Computed values

nickeline (NiAs) (P63/mmc) by LDA (remark: without LO-TO splitting) -> maximum zone-center phonon frequency (no LO-TO splitting) 314 1/cm
rhombohedral B2NP (R3m, rhombohedral), +1.6% biaxial strain in the (11-20) plane by PET-MAD-S 1.6 (machine-learned potential) (remark: without LO-TO splitting) -> maximum zone-center phonon frequency (no LO-TO splitting) 979 1/cm
Ba2SnTiO6 (Fm-3m), -1% biaxial strain in the (001) plane by PET-OMat-S+D3(BJ) (machine-learned potential) (remark: without LO-TO splitting) -> maximum zone-center phonon frequency (no LO-TO splitting) 750 1/cm
trigonal Al3AsPSb (P3m1, trigonal), at 8 GPa by r2SCAN (remark: without LO-TO splitting) -> maximum zone-center phonon frequency (no LO-TO splitting) 466 1/cm
CuCoPtNi (Pmmm) by PET-OMat-S (machine-learned potential) (remark: without LO-TO splitting) -> maximum zone-center phonon frequency (no LO-TO splitting) 235 1/cm
monoclinic As6GaIn5 (Cm, monoclinic) by MACE-MPA-0 (machine-learned potential) (remark: without LO-TO splitting) -> maximum zone-center phonon frequency (no LO-TO splitting) 224 1/cm
CsCl (Pm-3m), -1.5% biaxial strain in the (110) plane by PET-OMAD-S (machine-learned potential) (remark: without LO-TO splitting) -> maximum zone-center phonon frequency (no LO-TO splitting) 105 1/cm; vs expt.: CsCl (Pm-3m): highest zone-centre phonon 101 cm⁻¹ (film, far-infrared transmission)
wurtzite CdSe, +3% uniaxial strain along [11-20], other dimensions held by MACE-MPA-0+D3(BJ) (machine-learned potential) (remark: without LO-TO splitting) -> maximum zone-center phonon frequency (no LO-TO splitting) 168 1/cm
rhombohedral AgBiSeTe (R3m, rhombohedral) by MACE-MPA-0 (machine-learned potential) (remark: without LO-TO splitting) -> maximum zone-center phonon frequency (no LO-TO splitting) 146 1/cm
hexagonal C2MoSi (P6_3mc, hexagonal), +2% biaxial strain in the (0001) plane by r2SCAN+D3(BJ) (remark: without LO-TO splitting) -> maximum zone-center phonon frequency (no LO-TO splitting) 761 1/cm
1T-Te2Ti, on the lattice of ZrTe2 by LDA (remark: without LO-TO splitting) -> maximum zone-center phonon frequency (no LO-TO splitting) 243 1/cm
S2W, 2D sheet, +2% uniaxial strain in its plane, at right angles to a shortest lattice vector by PW91 (remark: without LO-TO splitting) -> maximum zone-center phonon frequency (no LO-TO splitting) 420 1/cm
rhombohedral GeSSeSn (R3m, rhombohedral) by PBEsol (remark: without LO-TO splitting) -> maximum zone-center phonon frequency (no LO-TO splitting) 205 1/cm
Al2NP (P3m1), +1.2% biaxial strain in the (0001) plane by PET-OMat-S (machine-learned potential) (remark: without LO-TO splitting) -> maximum zone-center phonon frequency (no LO-TO splitting) 626 1/cm
RuNiAl2 (P4/mmm), +1.5% shear strain between [100] and [001] by MACE-MPA-0 (machine-learned potential) (remark: without LO-TO splitting) -> maximum zone-center phonon frequency (no LO-TO splitting) 375 1/cm
monoclinic Al2Co2Ti3 (C2/m, monoclinic) by MACE-MPA-0 (machine-learned potential) (remark: without LO-TO splitting) -> maximum zone-center phonon frequency (no LO-TO splitting) 326 1/cm